| Crystal | Space group | System | Theory | Remark | Result | expt. |
|---|---|---|---|---|---|---|
| Hg2Zn5S6Se | R3m | -1.5% biaxial strain in the (0001) plane | WC | doubtful: the gap is so narrow that the bands may be crossed or inverted | calculated E_g^dir 0.033 eV | - |
| ordered Hf0.25Zr0.5Ti0.25O2 | P2 | P2 site ordering, fraction of unlike pairs = 25% | r²SCAN | - | calculated E_g 3.43 eV | - |
| GaY3N4 | P-43m | - | r²SCAN | - | hole effective mass m_h* harmonically averaged over directions 1.482 m0 | - |
| Li2PBiO6 | R3 | - | mBJ | - | electron band mass 0.83 m0 | - |
| Ga2TeSe | R3m | - | PBE+D3(BJ) | - | average volume per atom 27.3 Å³ per atom | - |
| FePt2Ni | P4/mmm | under uniaxial strain of +2.4% in the [001] direction | MACE-MPA-0 (machine-learned potential) | - | strain energy 3.736 meV/atom; uniaxial stress (tension positive) 3.942 GPa | - |
| ScGa3Al2N6 | Cm | +1.5% [100] uniaxial strain, lateral dimensions fixed | PET-OMAD-S (machine-learned potential) | - | strain energy 2.225 meV/atom; uniaxial stress (tension positive) 4.099 GPa | - |
| NaCuSe | P4/nmm | +2% [110] uniaxial strain, lateral dimensions fixed | GGA-PBEsol | - | strain energy 1.286 meV/atom; uniaxial stress (tension positive) 1.235 GPa | - |
| SiO2 | Cc | [100]–[010] shear strain: +1.2% | GGA-PBEsol | doubtful | hole effective mass m_h* harmonically averaged over directions 2.622 m0 | - |
| GeSi3 | R3m | +2.4% biaxial strain in the (0001) plane, other dimensions held | GGA-PBEsol | - | lowest ω_opt(Γ) (< 0 if imaginary) 92.17 1/cm | - |
| SrMnCO2 | Pmmm | under uniaxial strain of +2% in the [100] direction | GGA-PBEsol | - | unit-cell edge length a 3.765 Å; length of lattice vector b 3.862 Å; c-axis length 3.935 Å; density 5.414 g/cm³; mean NN distance 2.072 Å; shortest O–neighbor distance in the first coordination shell 1.931 Å | - |
| Fe9PtNi2 | P4/mmm | at 10 GPa | GGA-PBE | - | near-Fermi-level density of states (DOS, window half-width ≈ 0.4 eV) 1.325 states/eV per atom; degree of spin polarisation around E_F 11.05 %; maximum spin magnetic moment on a single atom 2.326 μB | - |
| Ga2AlAs3 | P3m1 | under uniaxial strain of +2% in the [11-20] direction | DFT-LDA | without LO-TO splitting | ω_max(Γ) 370 1/cm | - |
| Ta2W3Ge5Si5 | Cm | - | GGA-PBEsol | - | unit-cell edge length a 8.098 Å; length of lattice vector b 4.645 Å; c-axis length 12.26 Å; density 10.81 g/cm³; mean NN distance 2.641 Å; conventional unit-cell parameter β 109.3 deg | - |
| BaCr2As2 | I4/mmm | - | GGA-PBE | - | enthalpy of formation -0.52 eV per atom | - |
| K | Im-3m | - | WC+SOC | - | calculated E_g 0.00 eV | band gap = 0 eV (bcc, a metal, no gap) |
| RuSb4 | P21/c | - | LAK | - | average volume per atom 27.2 Å³ per atom | - |
| Mo5RuAl2 | P-4m2 | (110) biaxial strain, ε = -1.6% | GGA-PBEsol | - | average volume per atom 14.4 Å³ per atom | - |
| InGaN2 | P3m1 | - | GFN1-xTB (tight binding) | - | Voigt–Reuss–Hill shear modulus 37.66 GPa; E_VRH 98.62 GPa; elastic stiffness coefficient c11 137.1 GPa; elastic stiffness coefficient c12 59.69 GPa; elastic stiffness coefficient c13 54.66 GPa; elastic stiffness coefficient c33 165.6 GPa | - |
| cubic LaAlO3 | Pm-3m | +1.5% biaxial strain in the (001) plane | DFT-LDA | - | average volume per atom 10.7 Å³ per atom | unstrained LaAlO3 (Pm-3m): volume = 11.11 Å³/atom (diffraction) |
| NbWMo2S8 | P3m1 | (0001) biaxial strain, ε = +2.25% | PBE+D3(BJ) | - | strain energy 14.20 meV/atom; mean in-plane normal stress in the tension-positive convention 5.740 GPa | - |
| Pb6SSe3Te2 | Pm | - | GGA-PBEsol | doubtful | electron band mass 0.12 m0 | - |
| ordered Ge1.5Si1.5N4 | R3 | under uniaxial strain of -0.75% in the [0001] direction | GGA-PBEsol | - | electron band mass 0.37 m0 | - |
| BaLaScO4 | I4mm | - | GGA-PBEsol | - | hole effective mass m_h* harmonically averaged over directions 1.375 m0 | - |